DFT-PBEsol gives AlB2N2P in Cm (lattice parameters set to GaB2N2P values) a calculated smallest direct gap of 1.582 eV.

DFT-PBEsol predicts that a sheet of SnSiSSe3 (+1.2% biaxial strain in its plane) has a calculated band gap of 0.00 eV.

PBE+D3(BJ) predicts that zinc-blende gallium mononitride in F-43m has a V/N of 11.5 Å³/atom. As measured, GaN (P63mc) has a volume of 11.52 Å³/atom (diffraction).

DFT-PBE predicts that Sb2GaP2As in P3m1 (remark: doubtful: it relaxed to a cell whose proportions differ from the given one's by over 8%) has a V/N of 30.7 Å³/atom.